DFT results

| crystal | space group | case | method | result | measured |
|---|---|---|---|---|---|
| ordered GaTe0.5Se0.5 | P-3m1, no. 164 | - | PBE+D3(BJ) | a 3.934 angstrom; cell parameter along the c axis 16.26 angstrom; crystal density 5.274 g/cm³; mean NN distance 2.517 angstrom; smallest first-neighbour distance of selenium 2.527 angstrom; largest Se–ligand distance in the first coordination shell 2.527 angstrom | - |
| RuCo2NiSi8 | Cm, no. 8 | at 4 gigapascals | r2SCAN | a 12.64 angstrom; cell parameter along the b axis 3.752 angstrom; cell parameter along the c axis 6.614 angstrom; crystal density 5.385 g/cm³; mean NN distance 2.293 angstrom; smallest first-neighbour distance of ruthenium 2.386 angstrom | - |
| NbPCl | P-6m2, no. 187 | at 6 gigapascals | PBE+D3(BJ) | a 3.181 angstrom; cell parameter along the c axis 23.09 angstrom; crystal density 5.230 g/cm³; mean NN distance 2.472 angstrom; smallest first-neighbour distance of niobium 2.413 angstrom; largest Nb–ligand distance in the first coordination shell 2.514 angstrom | - |
| SrGa4 | I4/mmm | - | PBEsol | a 4.392 angstrom; cell parameter along the c axis 10.64 angstrom; crystal density 5.932 g/cm³; mean NN distance 2.712 angstrom | a = 4.447, c = 10.73 Å (120 K, diffraction) |